DFT results

intermetallic Pd7PtIn2Al2 in Pm, #6 by RPBE => E_ads(O) from RPBE 0.33 eV, ΔE_ads(CO) at the RPBE level -1.33 eV
CsGaC9Te2 in P21/c, (100) surface by r²SCAN+rVV10 => surface formation energy 0.11 J/m^2
scandium tungsten ruthenium boride (Sc2WRu5B2) in P4/mbm, #127 by r2SCAN => theoretical density 9.95 g cm⁻³, energy relative to the most stable decomposition products -44 meV/atom, atomization energy per atom 6.56 eV/atom, DOS at the Fermi level 0.60 per eV per atom
Tl4Ru4O13 in F-43m by r2SCAN => B0 150 GPa
VW6Tl in P4/nmm by r2SCAN => volume 17.0 Å3/atom
cesium gadolinium scandium oxide (Cs3GdSc2O6) in P6_3/mcm, #193 by r²SCANh => formation energy -2.80 eV/atom
Mg3CdTeSe3 in Cm by HSE06 => calculated VBM–CBM gap 2.81 eV
ytterbium palladium silicide (Yb2Pd6Si) in R-3m, #166 by LDA => formation energy -0.84 eV/atom
V17SiO45 in Cm, #8 by r²SCAN+U (remark: the magnetic order is undecided) => maximum magnetic moment on an individual atom 0.67 μB, magnetic polarization J 0.01 T, lowest energy among non-FM spin configurations, referenced to FM 0.0 meV per magnetic atom
bismuth telluride (Bi2Te3) in Pnma, #62 by r²SCAN+D4 => formation energy -0.22 eV/atom [measured: Bi2Te3 (R-3m): formation enthalpy = -79.1 kJ/mol (at 298 K, by electromotive force measurements)]
nickel manganese vanadium oxide (Ni3Mn3V4O16) in R32, #155, (10-11) surface by r²SCAN+U (remark: may be polar) => surface formation energy 1.09 J/m^2
GaO in Pnnm by rev-vdW-DF2 => volume 14.6 Å3/atom